DFT results

PBEsol on HSE06 bands+SOC gives Ga₄N₃P (I4̄2m, no. 121) (remark: doubtful) a direction-averaged hole drift mobility at 300 K of 65.32 cm2/V·s, a basal-plane μ_p at 300 K of 71.75 cm2/V·s and a hole mobility parallel to c at T = 300 K of 52.47 cm2/V·s.
DFT-PBEsol predicts that NiSr (P6₃/mmc, no. 194) has a mean atomic volume of 24.0 A^3/atom.
MACE-MPA-0 (machine-learned potential) gives Y2ZrN3 (C2/m) a mean atomic volume of 13.8 A^3/atom.
SOGGA predicts that MnFeAl4 (P4/mmm) has a total magnetic moment per atom of 0.16 μ_B/atom.
MACE-MPA-0 (machine-learned potential) predicts that ordered Mg₀.₄Zn₀.₆Te (I4̄m2, no. 119) has a mean atomic volume of 31.7 A^3/atom.
OFR2 predicts that AlIrHfMg (F4̄3m, no. 216) has a m_h* (harmonic average over directions) of 0.631 m_0.
DFT-PBEsol predicts that NaAlSe2 (I4/mcm) has a cell parameter a of 7.540 angstrom, a lattice constant c of 6.308 angstrom, a density of 3.851 g/cm3 and a ⟨d_NN⟩ of 2.602 angstrom. In the lab, it shows a = 7.76, c = 6.16 Å (diffraction cell quoted from ICSD 44704).
BEEF-vdW predicts that SnZrHfSe₆ (R3, no. 146) has a formation energy of -0.95 eV atom⁻¹.